Task: estimate the PBE result for Pb2BiNbO6 [Pmm2] (remark: doubtful).
Answer: hole effective mass (harmonic mean over directions) 1.459 m0

Task: estimate the r2SCAN+rVV10 result for a nanosheet of ordered GeS1.5Se0.5 (remark: doubtful: it includes the strain energy of another functional's geometry).
Answer: enthalpy of formation -0.24 eV/atom

Task: estimate the PBE result for RePC [Pmm2].
Answer: enthalpy of formation 0.69 eV/atom

Task: estimate the MACE-MPA-0 (machine-learned potential) result for tetragonal yttrium dicarbide [I4/mmm] (under biaxial strain of +3% in the (100) plane).
Answer: atomic volume 14.6 Å³ per atom
As measured, unstrained YC2 (I4/mmm) has a volume of 13.95 Å³/atom (diffraction).